According to PBE, alpha-alane (aluminum hydride) (+2% (10-10) biaxial strain, out-of-plane dimension fixed) has a calculated Eg^dir of 1.588 eV. Experimentally, unstrained AlH3 (R-3c) has an optical gap of 3.72 eV (powder, UV-vis diffuse reflectance absorption edge).
At the PBE level, wurtzite cadmium telluride (space group P63mc) shows a calculated Eg^dir of 0.612 eV. Measurements on CdTe (P63mc) find a band gap of 1.47 eV (film, UV-Vis absorption).
According to HSE06@PBE, tetragonal ordered AlP0.5As0.5 (space group P-4m2) (+2% isotropic strain within the (001) plane) has a calculated Eg^dir of 1.942 eV.
At the HSE06 level, sphalerite-type cadmium selenide (pressurized to 4.5 GPa) shows a calculated Eg^dir of 1.412 eV. Experimentally, CdSe (sphalerite, F-43m) at ambient pressure has a band gap of 1.7 eV (300 K, direct).
At the LDA (VWN) level, monoclinic sodium cuprate(III) (NaCuO2) (space group C2/m) shows a calculated Eg^dir of 0.837 eV.
According to PBEsol, cubic BAs (space group F-43m) (+1.2% biaxial strain in the (001) plane) has a calculated Eg^dir of 3.046 eV. Experiment gives unstrained BAs (zinc blende, F-43m) a smallest direct gap of 4.12 eV (300 K, spectroscopic ellipsometry).
At the r2SCAN0 level, trigonal InB2N2P (space group P3m1) shows a calculated Eg^dir of 2.089 eV.
According to PBE0@PBE, rhombohedral perovskite lanthanum aluminate (-0.5% isotropic strain within the (0001) plane) has a calculated Eg^dir of 6.654 eV. Experimentally, unstrained LaAlO3 (R-3c) has a band gap of 5.6 eV (single crystal, optical measurement).
According to HSE06, tetragonal ScGaAl2N4 (scandium gallium aluminum nitride) (space group P-42m) (+1.2% isotropic strain within the (001) plane) has a calculated Eg^dir of 4.630 eV.
At the PBEsol+D3(BJ) level, tetragonal ordered Ga0.5Al0.5Sb (space group P-4m2) (+1.2% isotropic strain within the (001) plane) shows a calculated Eg^dir of 0.442 eV.
At the PBEsol level, trigonal CaMg2As2 (calcium magnesium arsenide) (space group P-3m1) (pressurized to 4 GPa) shows a calculated Eg^dir of 1.880 eV.
According to PBE0@PBE, cubic zinc sulfide (+0.8% isotropic strain within the (001) plane) has a calculated Eg^dir of 4.098 eV. In experiments on unstrained ZnS (zinc blende, F-43m), the band gap is 3.68 eV (direct, bulk).
At the PBEsol level, ScGaN2 (space group P-4m2) shows a calculated Eg^dir of 2.774 eV.
At the HSE06@PBE level, Al3P2As (space group P3m1) shows a calculated Eg^dir of 3.203 eV.
At the GW (G₀W₀@PBE) level, rock-salt strontium selenide shows a calculated Eg^dir of 4.096 eV. When it is measured, the smallest direct gap is 4.47 eV (NaCl type, single crystal, 2 K, direct gap at X point).
At the GW (G₀W₀@PBE) level, zinc-blende ZnSe (+1% strain applied along the [001] axis) shows a calculated Eg^dir of 2.332 eV. In the lab, ZnSe (F-43m) shows a band gap of 2.7 eV (p-type).
According to PBE, rhombohedral magnesium germanium nitride (MgGeN2) (space group R3m) (remark: doubtful: the gap is so narrow that the bands may be crossed or inverted) has a calculated Eg^dir of 0.019 eV. Experimentally, MgGeN2 (Pna21) has a band gap of 4.28 eV (film, optical transmittance).
According to GW (G₀W₀@PBE), zinc-blende gallium phosphide (space group F-43m) has a calculated Eg^dir of 2.778 eV. Experiment gives it a smallest direct gap of 2.74 eV (approximate).
According to TASK, hexagonal KZnSb (potassium zinc antimonide) (space group P-6m2) (+1.5% isotropic strain within the (0001) plane) has a calculated Eg^dir of 1.419 eV.
At the HSE06@PBE level, rock-salt calcium sulfide (space group Fm-3m) shows a calculated Eg^dir of 4.414 eV. Experimentally, it has a smallest direct gap of 5.3 eV.
According to GW (G₀W₀@PBEsol), B3 beryllium sulfide has a calculated Eg^dir of 7.146 eV.
According to GW (G₀W₀@LDA), rock-salt strontium sulfide (space group Fm-3m) (+3.6% (001) biaxial strain, out-of-plane dimension fixed) has a calculated Eg^dir of 4.680 eV. In the lab, unstrained SrS (NaCl type, Fm-3m) shows a smallest direct gap of 4.83 eV (single crystal, 2 K, direct gap at X point).
At the PBE0@PBE level, Mg3ZnO4 (space group Pm-3m) (-3% biaxial strain in the (001) plane) shows a calculated Eg^dir of 6.132 eV.
At the PBE0 level, marcasite-type ruthenium diphosphide shows a calculated Eg^dir of 2.468 eV.
According to GW (G₀W₀@PBEsol), tetragonal YGaN2 (yttrium gallium nitride) (space group P-4m2) (-3% (001) biaxial strain, out-of-plane dimension fixed) has a calculated Eg^dir of 2.922 eV.
At the HSE06 level, cubic boron nitride (BN) (space group Fm-3m) shows a calculated Eg^dir of 7.291 eV. Experimentally, BN (hexagonal (layered), P63/mmc) has a smallest direct gap of 6.42 eV (film, 300 K, photocurrent excitation spectroscopy).
At the WC level, zinc-blende indium phosphide (space group F-43m) shows a calculated Eg^dir of 0.555 eV. As measured, it has a band gap of 1.29 eV (298 K).
According to HSE06@PBE, tetragonal In2AlP2Sb (space group I-4m2) (constrained to the Ga2AlP2Sb lattice) has a calculated Eg^dir of 1.396 eV.
According to LDA, rhombohedral KLaO2 (potassium lanthanum oxide) (space group R-3m) has a calculated Eg^dir of 3.600 eV.
At the TPSS level, hexagonal ordered Si0.5Sn0.5 (space group P-6m2) (-2.4% (0001) biaxial strain, out-of-plane dimension fixed) (remark: doubtful: the gap is so narrow that the bands may be crossed or inverted) shows a calculated Eg^dir of 0.418 eV.
At the mBJ level, trigonal In2GaN3 (indium gallium nitride) (space group P-3m1) shows a calculated Eg^dir of 1.728 eV.
According to LDA, rhombohedral PbMgSe2 (lead magnesium selenide) (space group R-3m) (constrained to the PbCdSe2 lattice) has a calculated Eg^dir of 0.691 eV.